Bi2Si3O9 (P63/m) | DFT-r2SCAN | V/N 13.8 A^3/atom
ThSi2N2 (P-3m1) | DFT-HSE06 | calculated E_g^dir 0.24 eV
cubic YOF (F-43m) | r2SCAN+D4 | density 5.31 g/cm3 | ΔE vs. competing phases 47 meV/atom [lab value: YOF (phase not stated): density = 5.18 g/cm³]
Zn2GaAl3O8 (R-3m) | DFT-r2SCAN | net magnetic moment μ 0.00 μB/atom
Th3RhIr2Sn3 (P3m1) | DFT-r2SCAN (remark: the magnetic order is undecided) | net magnetic moment μ 0.21 μB/atom
Ba3MgS3Cl2 (Pnma) | r2SCAN+rVV10 | density 3.94 g/cm3 | ΔE vs. competing phases 79 meV/atom | cohesive energy (E_coh) 4.66 eV/atom
Th2NiCu (110) (Fm-3m), no spin | DFT-r2SCAN | specific surface energy 0.89 J/m2
Mg2Ti3CdC2 (P3m1) | DFT-r2SCAN | net magnetic moment μ 0.00 μB/atom
Na2SnS2 (Pnma), interstitial hydrogen (H_i) | the study of a defect (r2SCAN+rVV10, against HSE06's band edges) | formation energy of the defect with the Fermi level at mid-gap, under growth conditions that favour it 1.35 eV
defect chalcopyrite CdGa2Se4 | DD-r2SCANH with spin-orbit coupling | DD-r²SCANH E_g(min. direct) − E_g(fundamental) 0.00 eV
Ce3In (Pm-3m) | DFT-PBE | net magnetic moment μ 0.84 μB/atom
TiNb3S6 (P6322) | DFT (LDA) | V/N 17.0 A^3/atom
K3VO4 (Pnma), no spin | DFT-r2SCAN | V/N 17.3 A^3/atom [lab value: K3VO4 (I-42m): volume = 17.82 Å³/atom (diffraction)]
CsLi4Pt8 (0001) (P-6m2), another cut | DFT-PBE | specific surface energy 0.38 J/m2
ThZrIr2Sb2 (11-20) (R3m) | r2SCAN+rVV10 | EA (semi-local DFT) 3.11 eV | semi-local DFT ionization potential (IP) 3.98 eV
NbO2Br (Pnma) | G0W0@r2SCAN | calculated electronic energy gap E_g in the G0W0 approximation 3.45 eV
ScTaF8 (111) (Pm-3m) | r2SCAN+rVV10 (remark: perhaps lowered by a distortion) | specific surface energy 0.63 J/m2
PdCu4 (P213) | DFT-PBE | ΔE_f 0.01 eV/atom
TiN–HfO2–SiO2 heterostructure with 1.9 nm of HfO2, 0.7 nm of SiO2, an oxygen plane hosting 3 N and a contact plane hosting 4 Ga | drift-diffusion with the PBEsol/HSE06 barrier | threshold voltage (Vt) 0.536 V
WSe2: monolayer WSe2 with 3 Si added and 2 Se removed, structure 0bdd84 | DFT-r2SCAN | E_rel (start = 0) -2.00 eV
LiGdCu2As2 (P-3m1) | DFT-r2SCAN | elongation of the equilibrium crystal shape 1 | Wulff shape flatness 1.7 | area fraction of the dominant facet family in the Wulff shape 44 % | surface energy weighted by Wulff facet area fractions 0.73 J/m2 | ΔE_f (5 nm particle) -0.705 eV/atom | sphericity of the Wulff shape 0.84
Cs2PtF6 (Fm-3m) | DFT-r2SCAN | self-trapping energy of the hole polaron 1.04 eV | depth of the hole polaron level 2.16 eV
K2Pd3As (R-3m) | DFT-r2SCAN | ΔE_f -0.34 eV/atom
ordered Sn0.5Ge0.5O2 (P2/c) | DFT-r2SCAN | V/N 10.4 A^3/atom
HfO2 with an O vacancy on a threefold site next to Nb and Sr (Δμ(O) = −3 eV) | VASP (HSE06 single points, Freysoldt) | first-electron trap depth 2.42 eV | correlation energy U of the defect center 0.651 eV | BE 2.28 eV
Sc2W3N6 (P63/mcm) | DFT-r2SCAN | density 10.15 g/cm3 | cohesive energy (E_coh) 6.83 eV/atom
RbCu2Br3 (Cmcm) | r2SCAN+rVV10 | ΔE_f -0.90 eV/atom
CsPt3 (P63/mmc) | DFT-PBE | ΔE_f -0.15 eV/atom
NdPO4 (C222) | DFT-PBEsol | density 4.60 g/cm3 [lab value: NdPO4 (monazite, P21/c): density = 5.43 g/cm³ (natural mineral, calculated from cell)]
Li2Ce4N4Se3 (0001) (R3m) | r2SCAN+rVV10 | specific surface energy 0.35 J/m2
NaNbB2O6 (P21) | DFT-HSE06 | calculated bandgap energy 5.12 eV
TiN(001) surface after addition of 1 O and 2 H and removal of 1 Ti (configuration 684651) | Our DFT code (PBEsol) | E_rel (start = 0) 0.53 eV